Simulation summary

compound; symmetry; method; average volume per atom [Å³ per atom]; experiment
KMnS2; P-1, #2; r2SCANh; 26.1; -
Ba5Ta2O10; C2, #5; r²SCAN; 16.4; -
Ti2TaIn2C2; R-3m, #166; GGA-PBEsol; 14.9; -
Ti14Nb5O4N17; P3m1, #156; r²SCAN; 10.2; -
Ca2AcPBr4; P3m1, #156; r²SCAN; 34.0; -
LiMgRuAl; F-43m, #216; r²SCAN; 14.4; -
BaSnS2; P21/c, #14; HSE06+D3; 28.3; volume 28.57 Å³/atom (diffraction)
Na4BaSrO4; P-3m1, #164; r²SCAN; 15.9; -
Tl2CaCdF6; Pmma, #51; r2SCAN+rVV10; 16.6; -
Pr3CBr5; C2/m, #12; r2SCANh; 31.0; -
ScPaHf23Si7O64; P-42m, #111; r²SCAN; 10.7; -
Sr2Pb2Ti3O10; Fmm2, #42; r²SCAN; 13.0; -
Cd3In3As2PSe3; P3m1, #156; r²SCAN; 28.2; -
Mn3Al3Ge; P4/nmm, #129; r²SCAN; 14.5; -
LiBaSr6Zn2Ti2N9; P4/nmm; r²SCAN; 17.6; -
NaCaSb; P-62m, #189; r2SCAN+rVV10; 28.5; -
WAl3; I4/mmm; r²SCAN; 14.9; -
CaPd3O7; R-3, #148; r2SCAN+rVV10; 12.9; -
Bi12IrTa2ReO28; P1, #1; HSE; 14.9; -
LaB5C3NH3; Cm, #8; HSE; 9.2; -
Pb2Zr11N10; P-3m1, #164; r²SCAN; 14.1; -
TlGa2N3; Cmc21, #36; r²SCAN; 13.1; -
In2Ti8N9; R-3m, #166; r²SCAN; 11.1; -
Ta2W3Mo2As2; I4/mmm, #139; r2SCAN+rVV10; 16.3; -